Calculated properties

BAlN2 (Pca21) | PBE0 | calculated band gap: 6.75 eV
Fe$_{5}$Sn (P$\bar{3}$m1), -3% (0001) biaxial strain | v2-sregTM | net magnetic moment: 1.87 μB/atom
Ba$_{4}$Bi$_{2}$S (I4/mmm) | vdW-DF-cx (remark: without LO-TO splitting) | highest zone-center phonon frequency: 287 cm-1
K$_{4}$Pt$_{2}$Te$_{3}$Se (Cm), -0.8% (100) biaxial strain | MACE-MPA-0 (machine-learned potential) | volume: 32.0 Å³/atom
PdCu4Ag (F-43m) | MACE-MPA-0 (machine-learned potential) | lowest optical phonon at the zone centre (negative if imaginary): 61.52 cm⁻¹
Pb3MgS4 (P4/mmm), +2% biaxial strain in the (001) plane | hybrid DFT (HSE06) | mean electron effective mass: 0.18 m_e
La$_{2}$IrIn$_{8}$ (P4/mmm) | r²SCAN+rVV10 | density of states within about 0.4 eV of the Fermi level: 0.380 states/eV per atom
NiBiNO (P4/nmm), at 6 GPa | DFT (r2SCAN) | lattice constant a: 3.714 Å | lattice constant c: 7.427 Å | density: 9.651 g/cm³ | mean distance to the nearest neighbour: 2.114 Å | shortest distance from Bi to its first shell of neighbours: 2.276 Å | longest distance from Bi to its first shell of neighbours: 2.276 Å
Ir2Co4PtGeSi4 (I4mm) | PBEsol+DMFT | largest lasting moment of a d shell in the paramagnet: 0.321 μB | largest instantaneous moment of a d shell: 1.365 μB | mass enhancement of the quasiparticles: 1.441
Mg$_{2}$Y$_{3}$Sn (P$\bar{3}$m1) | hybrid DFT (HSE06) | formation energy: -0.42 eV/atom
Ge$_{3}$Sc$_{2}$Se$_{2}$Te$_{4}$ (R3m) | hybrid DFT (HSE06) | density of states within about 0.4 eV of the Fermi level: 0.127 states/eV per atom
Ge$_{7}$S$_{6}$Se (R$\bar{3}$) | mBEEF (remark: doubtful) | mean electron effective mass: 0.18 m_e
FeSeO (P2$_{1}$/c), at 5 GPa | hybrid DFT (HSE06) | volume: 11.7 Å³/atom
Sr$_{2}$YFeO$_{6}$ (Fm$\bar{3}$m) | DFT (r2SCAN) | formation energy: -2.74 eV/atom
C$_{6}$Al$_{2}$Cl$_{10}$N$_{2}$S$_{4}$ (P$\bar{1}$), at 4.5 GPa | HSE06+D3 | lattice constant a: 6.444 Å | lattice constant b: 6.846 Å | lattice constant c: 11.15 Å | density: 2.420 g/cm³ | mean distance to the nearest neighbour: 1.746 Å | shortest distance from Cl to its first shell of neighbours: 1.673 Å; vs experimental value: C6Al2Cl10N2S4 (P-1): a = 7.202, b = 7.229, c = 11.284 Å (293 K, X-ray diffraction, on the paper's own axes)
SrMnIn$_{3}$ (Pm$\bar{3}$m), ε_[001] = +2%, uniaxial | DFT (LDA) | net magnetic moment: 0.00 μB/atom
Fe6PtPdAg2 (P4mm) | EAM (force field) (remark: doubtful: it relaxed to a cell whose proportions differ from the given one's by over 8%) | lowest optical phonon at the zone centre (negative if imaginary): 49.10 cm⁻¹
Ba$_{2}$SrO$_{3}$ (Immm), Imm2 ordered phase | rigid-ion Morse (force field) | energy relative to the Immm order: 0.000 meV/atom
Ir$_{4}$Ag$_{3}$ (I4/mmm) | SevenNet-l3i5 (machine-learned potential) | shear modulus (Hill average): 56.25 GPa | Young's modulus (Hill average): 152.8 GPa | elastic constant C11: 331.2 GPa | elastic constant C12: 92.73 GPa | elastic constant C13: 138.7 GPa | elastic constant C33: 223.3 GPa
In$_{3}$AuO$_{6}$ (P$\bar{1}$), at 2 GPa | DFT-PBEsol | onset of strong absorption (10 per μm): 2.464 eV | reflectance at 589 nm: 24.93 % | refractive index at 589 nm: 2.972 | extinction coefficient at 589 nm: 0.242 | refractive index at 193 nm: 2.091 | extinction coefficient at 193 nm: 0.947
MgGa$_{2}$SiAs$_{4}$ (Aem2) | DFT (r2SCAN) | formation energy: -0.40 eV/atom
Fr$_{2}$KInCl$_{6}$ (Fm$\bar{3}$m) | DFT (r2SCAN) (remark: doubtful) | hole mass (harmonic mean over directions): 2.371 m_e
BaSrCuP$_{2}$ (Cmc2$_{1}$), +1% (001) biaxial strain | DFT-PBEsol | volume: 26.5 Å³/atom
Ta$_{2}$W$_{2}$Co (I4/mmm) | DFT-PBEsol (remark: not the ground state) | volume: 15.4 Å³/atom